First-principles data

## TaWNb2P4 [Fmm2]
DFT-LDA results
calculated bandgap: 0.00 eV

## Nb8Al [Fmmm]
r2SCAN+D3(BJ) results
calculated bandgap: 0.00 eV

## Fr₂CuAgTiS₄ [C222], [010] axis strained uniaxially by -2%
hybrid DFT (HSE06) results
calculated bandgap: 2.62 eV

## rammelsbergite (NiAs2) [Pnnm]
hybrid DFT (HSE06) results
calculated bandgap: 0.00 eV
experiment: band gap = 0.05 eV (β, rammelsbergite, marcasite type, ceramic, approximate thermal gap from 400-500 K data, sintered sample, resistivity versus temperature)

## AgCuHgSiSe₄ [I4̄]
SCAN0 results
calculated bandgap: 1.73 eV

## NbSbP₂O₁₀ [P4mm], (001) plane strained biaxially by -1.6%
hybrid DFT (HSE06) results
calculated bandgap: 3.57 eV

## Fe₂Co [Cmmm]
HISS results
calculated bandgap: 0.00 eV

## Sc4HfZrCo6 [I4/mmm]
r2SCAN+rVV10 results
calculated bandgap: 0.00 eV

## Sr₃Sc₂O₆ [I4/mmm], (001) plane strained biaxially by +2.4%
DFT (r2SCAN) results
calculated bandgap: 3.15 eV

## Fe₂Ni₂Al [R3̄m]
PBEsol+SOC results
calculated bandgap: 0.00 eV

## InYAl [P63/mmc]
HSEsol+SOC results
calculated bandgap: 0.00 eV

## PdNi3Si4 [Amm2], +2% biaxial strain in the (100) plane, other dimensions held
optPBE-vdW results
calculated bandgap: 0.00 eV

## Ni₃AuSn₂ [P6/mmm], at the lattice parameters of Ni₃InSn₂
HISS results
calculated bandgap: 0.00 eV

## Ti₂BTe [R3̄m], at the lattice parameters of Hf₂BTe
PBEsol+DMFT results
calculated bandgap: 0.00 eV

## Co6ZnGaSi4 [P6/mmm]
hybrid DFT (HSE06) results
calculated bandgap: 0.00 eV

## MgAg₂SiSe₄ [I4̄2m]
N12-SX results
calculated bandgap: 1.89 eV

## ordered AuGaTe₀.₅Se₁.₅ [C2]
r2SCANh results
calculated bandgap: 0.98 eV

## wurtzite ZnS, pressure: 4 GPa
mBJ results
calculated bandgap: 3.99 eV
experiment: ZnS (2H, P63mc) at ambient pressure: band gap = 3.91 eV (2 K, gap at Gamma)

## TlNbOBr4 [C2], at 4 GPa
RS-DDH results
calculated bandgap: 1.58 eV

## Ba₂CdBiAs [Cmc2₁]
r2SCAN+SOC results
remark: doubtful: the gap is so narrow that the bands may be crossed or inverted
calculated bandgap: 0.08 eV

## RbNa2SbO4 [I-42m]
hybrid DFT (HSE06) results
calculated bandgap: 4.48 eV

## SrPbO₃ [I4/mcm]
hybrid DFT (HSE06) results
calculated bandgap: 0.86 eV
experiment: SrPbO3 (Pnma): band gap = 1.76 eV (optical)

## delafossite RhPdO₂
HSE12s results
calculated bandgap: 0.00 eV
experiment: band gap = 0 eV (metallic, no gap)

## LaOs₂Si₂ [I4/mmm]
DFT (r2SCAN) results
calculated bandgap: 0.00 eV